DFT-LDA gives NbMnCoGa (F-43m) (remark: doubtful: it includes the strain energy of another functional's geometry) an E_form of -0.28 eV atom⁻¹.
PET-OMat-S (machine-learned potential) predicts that CsCl-type NiMn has an E_form of -0.07 eV atom⁻¹.
PET-OMat-S+D3(BJ) (machine-learned potential) gives TiSiC2 (P3m1) an E_form of -0.14 eV atom⁻¹.
GGA-PBE gives TiHf2NbSi4 (Pmmm) (remark: doubtful: it includes the strain energy of another functional's geometry) an E_form of -0.44 eV atom⁻¹.
GGA-PBEsol predicts that Cd4GeSiO8 (P3m1) has an E_form of -1.60 eV atom⁻¹.
PBE+SOC gives Li4BaSe2I2 (P4/mmm) (remark: doubtful: it includes the strain energy of another functional's geometry) an E_form of -1.36 eV atom⁻¹.
GGA-PBE gives Ni4MnAl3 (Im-3m) an E_form of -0.50 eV atom⁻¹.
MACE-MPA-0 (machine-learned potential) gives BaSrPb2O6 (Imm2) an E_form of -1.86 eV atom⁻¹.
rSCAN gives Pb2CGe (R3m) (remark: doubtful: it includes the strain energy of another functional's geometry) an E_form of 0.99 eV atom⁻¹.
r²SCAN+rVV10 predicts that PtNbSe2Te2 (P3m1) (remark: doubtful: it includes the strain energy of another functional's geometry) has an E_form of -0.37 eV atom⁻¹.
r²SCAN+D3(BJ) predicts that Ta2NbSbO10 (Amm2) (remark: doubtful: it includes the strain energy of another functional's geometry) has an E_form of -2.49 eV atom⁻¹.
RPBE gives L12 Pt3Ga (Pm-3m) (remark: doubtful: it includes the strain energy of another functional's geometry) an E_form of -0.40 eV atom⁻¹. As measured, Pt3Ga (Pm-3m) has a formation enthalpy of -165 kJ/mol (powder, direct synthesis calorimetry at 1373 K).
DFT-LDA predicts that VNb2CN2 (I4mm) (remark: doubtful: it includes the strain energy of another functional's geometry) has an E_form of -1.08 eV atom⁻¹.
GGA-PBEsol predicts that YLuAl2O6 (I-42m) has an E_form of -3.32 eV atom⁻¹.
GGA-PBE gives BaHfAsBi (R3m) an E_form of -0.75 eV atom⁻¹.
PW91 predicts that Ti2HgN2 (P4mm) (remark: doubtful: it includes the strain energy of another functional's geometry) has an E_form of -0.85 eV atom⁻¹.